DFT results

* K4Pt2Te3Se [No. 8], +0.8% biaxial strain in the (100) plane: r2SCAN meta-GGA hole effective mass (harmonic mean over directions) 1.425 mₑ, strain energy 0.793 meV atom⁻¹, mean in-plane stress (negative in compression) 0.524 GPa
* ZrS3 [Cmcm], +1% uniaxial strain along [001]: EV93 hole effective mass (harmonic mean over directions) 1.199 mₑ; vs measured: unstrained ZrS3 (P21/m): hole mass 0.49 m_e (along a, nano-ARPES)
* C10H10Br2N2Pd [No. 12], -3% biaxial strain in the (100) plane: r²SCAN+rVV10 (remark: doubtful) hole effective mass (harmonic mean over directions) 2.835 mₑ
* VS2H [No. 160], +3% uniaxial strain along [1-100], other dimensions held: DFT-LDA hole effective mass (harmonic mean over directions) 2.036 mₑ
* C10H4N2S2 [P-1], -1% biaxial strain in the (010) plane: DFT-LDA (remark: doubtful) hole effective mass (harmonic mean over directions) 2.147 mₑ
* Rb2LaBiSe4 [No. 10], at 1 GPa: DFT (PBEsol) hole effective mass (harmonic mean over directions) 0.588 mₑ, Voigt–Reuss–Hill shear modulus 20.59 GPa, Young's modulus (Voigt–Reuss–Hill average) 52.69 GPa, Poisson's ratio (Voigt–Reuss–Hill average) 0.279, longitudinal acoustic velocity (polycrystalline average) 3.489 km s⁻¹
* Cs3K2AgSb2 [No. 166], -3.6% biaxial strain in the (10-10) plane, other dimensions held: r2SCAN meta-GGA (remark: doubtful) hole effective mass (harmonic mean over directions) 1.235 mₑ
* K4Li2AlGaP4 [No. 23], at 6 GPa: r2SCAN meta-GGA hole effective mass (harmonic mean over directions) 0.909 mₑ